DFT results

When MgZnS2 [I-42d] is calculated with r2SCAN, the calculated E$_g$^dir is 3.39 eV. We ran r2SCAN on Ba$_2$Na$_4$K$_6$O$_7$ [P$\bar{3}$m1, #164] and found that its calculated E$_g$^dir is 2.69 eV. We ran HSE06 on ZnO [P4/nmm, #129] and found that its calculated E$_g$^dir is 2.28 eV. Experiment gives ZnO (P63mc) a band gap of 3.4 eV. When spinel Al$_2$CdO$_4$ is calculated with HSE06, the calculated E$_g$^dir is 4.48 eV.